Simulation summary

Crystal	Symmetry	System	Theory	Remark	Result	measured
Ti4InAlC2	P-6m2, #187	-	RPBE	-	density of states within about 0.4 eV of the Fermi level 0.386 states/eV per atom	-
SrCaPbSnO6	Cm	-	PBE+D3(BJ)	-	electron effective mass 0.38 electron masses	-
epsilon-indium monoselenide	P-6m2, #187	2D slab, 1L	DFT-LDA	-	electron affinity 4.7 eV	InSe (layered, R3m): electron affinity 4.45 eV (few layers)
cadmium antimonide(001) surface	Pbca, #61	film thickness 8.5 Å	revPBE	-	calculated smallest direct gap 0.825 eV	-
magnesium metasilicate(100) surface	C2/m, #12	film thickness 5.2 Å	DFT (PBE)	-	mean distance to the nearest neighbour 1.781 Å; distance between the film's outermost nuclei 3.947 Å; shortest distance between two atoms 1.640 Å	-
LiZrSiP	P4/nmm, #129	-	PET-OMat-S (machine-learned potential)	-	elastic constant C44 85.48 GPa; Poisson's ratio (Hill average) 0.173; longitudinal speed of sound in a polycrystal 6.933 km/s; transverse speed of sound in a polycrystal 4.359 km/s; elastic Debye temperature 569.0 K	-
marcasite-type RuP2	Pnnm	neutral P vacancy, 24-atom cell	r2SCAN meta-GGA	doubtful	net spin moment of the cell 0.406 μB; largest spin moment on one atom 0.060 μB	-
InCo(110) surface	Pm-3m, #221	film thickness 4.3 Å	DFT (PBEsol)	doubtful	magnetic moment 0.6 μB per atom	-